We ran r2SCAN meta-GGA on tetragonal ordered Ta1.5Nb0.5MnRu3 (space group I4mm, #107) and found that its calculated band gap is 0.00 eV.
When the (100) monoclinic CaZnAs surface (space group C2/m, #12) (9.8-Å-thick slab) is calculated with r2SCAN meta-GGA, the calculated band gap is 0.00 eV.
When the (100) surface of BeCN2 (space group I-4m2) (14.8 Å film) is calculated with HISS, the calculated band gap is 5.85 eV.
We ran DFT (PBEsol) on the (001) surface of KNaZnO2 (space group C2/c) (8.9 Å film) and found that its calculated band gap is 1.72 eV.
When monoclinic ordered Cd0.25Hg0.25Zn0.5Se0.875S0.125 (space group Pm, #6) is calculated with HSE06 hybrid DFT, the calculated band gap is 1.16 eV.
When monoclinic AgGaSeS (space group Pc, #7) is calculated with DFT (PBEsol), the calculated band gap is 0.75 eV. Measurements on AgGaSeS (alloy, I-42d) find a band gap of 2.33 eV (nanostructure, UV-vis absorption edge extrapolation).
We ran r2SCAN0 on AlGa3NPAs2 (space group Cm) and found that its calculated band gap is 2.05 eV.
When the (110) tetragonal Fe3Pd5 surface (space group P4/mmm, #123) (9.6-Å-thick slab) is calculated with HSEsol, the calculated band gap is 0.00 eV.